First-principles data

| crystal | symmetry | system | expt. | method | remark | result |
|---|---|---|---|---|---|---|
| Cs2BaPbCl6 | P4/mmm | - | - | PBE | - | average volume per atom 41.0 A^3/atom |
| AlCuPtAs | Pmn2_1, No. 31 | - | - | MACE-MPA-0 (machine-learned potential) | doubtful: it relaxed to a cell whose proportions differ from the given one's by over 8% | B_0 108 GPa |
| GeZrTi2O8 | I-4m2, No. 119 | - | - | PBEsol | - | m_e* 1.04 m₀ |
| PbCdSeTe | P3m1, No. 156 | - | - | HSE06 | - | theoretical minimum direct band gap 1.651 eV |
| Sc3AlO6 | Cm | -0.8% uniaxial strain along [010] | - | rigid-ion Morse (force field) | - | average volume per atom 11.3 A^3/atom |
| Ge5Si | P-3m1, No. 164 | - | - | PET-OMAD-S (machine-learned potential) | - | average volume per atom 22.2 A^3/atom |
| ordered Hf0.8Zr0.2N | R-3m, No. 166 | uniaxial strain ε = -0.5% along [11-20] | - | PBEsol | - | average volume per atom 11.4 A^3/atom |
| ZrHf2CN2 | I4mm, No. 107 | - | - | PBEsol | - | DOS near E_F (about ±0.2 eV) 0.240 states/eV per atom; direction-averaged ω_p 6.743 eV; Drude ħω_p (ab-plane component) 7.327 eV; bare c-axis plasma frequency ω_p,c 5.390 eV; product of resistivity and electron mean free path, averaged over directions 10.14 10⁻¹⁶ Ω m²; bulk resistivity × MFP, basal plane 8.772 10⁻¹⁶ Ω m² |
| hexagonal molybdenum phosphide | - | - | volume 14.35 Å³/atom (diffraction) | PBE | - | average volume per atom 14.5 A^3/atom |
| AlScGaInO6 | Cm, No. 8 | - | - | PBE | - | average volume per atom 12.1 A^3/atom |
| Ba2PCl | R-3m, No. 166 | -1.5% (10-10) biaxial strain | unstrained Ba2PCl (R-3m): volume 35.15 Å³/atom (diffraction) | SevenNet-l3i5 (machine-learned potential) | - | average volume per atom 35.1 A^3/atom |
| beryllia | P4_2/mnm, No. 136 | +2% (001) biaxial strain | unstrained BeO (alpha, P63mc): electronic permittivity 3 (300 K, approximate) | PBEsol | - | lowest q = 0 optical phonon frequency ν_opt (minus sign if imaginary) 189.8 cm-1; mean high-frequency relative permittivity 3.048 |
| Ba2SnTiO6 | P4/mmm | - | - | rigid-ion Morse (force field) | - | average volume per atom 13.4 A^3/atom |
| Hf3Si3N8 | P-6 | - | - | PBE | - | theoretical minimum direct band gap 2.326 eV |
| spinel magnesium orthogermanate | - | - | volume 10.01 Å³/atom (diffraction) | PET-OMat-S+D3(BJ) (machine-learned potential) | - | average volume per atom 10.2 A^3/atom |
| ordered Ga0.5Al0.5N | P3m1, No. 156 | P3m1-type order, 50% pairs of dissimilar atoms | - | LDA | - | average volume per atom 10.9 A^3/atom |
| TaSiC2 | P3m1 | -0.5% biaxial strain in the (0001) plane | - | PBE | - | strain perpendicular to the (0001) plane 0.279 % |
| Ni3LiNa2O6 | P-1, No. 2 | -3% (010) biaxial strain | - | PBE | - | DOS near E_F (about ±0.4 eV) 0.320 states/eV per atom; spin polarisation near the Fermi level 93.85 %; highest spin magnetic moment among all atomic sites 0.838 μB |
| fluorite-type CoSi2 | Fm-3m | - | CoSi2 (Fm-3m): bulk modulus 158 GPa (298 K, 660 A film on Si(100), from fitted C11 and C12, Brillouin scattering) | r²SCAN | - | B_0 197 GPa |
| ordered Ga0.75Al0.25P0.75As0.25 | Cm, No. 8 | +2.4% equibiaxial strain in (001), other strain components zero | - | GFN1-xTB (tight binding) | - | strain energy 11.38 meV atom⁻¹; half-trace of the in-plane stress tensor (compression negative) 3.207 GPa |
| CdNiPt2 | C2/m, No. 12 | - | - | rSCAN | doubtful: it includes the strain energy of another functional's geometry | E_form -0.11 eV per atom |
| AgNi2Co3 | P-3m1, No. 164 | - | - | EAM (force field) | - | average volume per atom 12.3 A^3/atom |
| TiRbCsF6 | P3m1, No. 156 | - | - | LAK | - | theoretical bandgap 5.63 eV |
| cubic perovskite SRO | - | - | SrRuO3 (perovskite, Pnma): ordered moment 1.4 μB (for Ru, neutron diffraction) | LDA | - | DOS near E_F (about ±0.2 eV) 0.820 states/eV per atom; spin polarisation near the Fermi level 10.35 %; highest spin magnetic moment among all atomic sites 0.577 μB |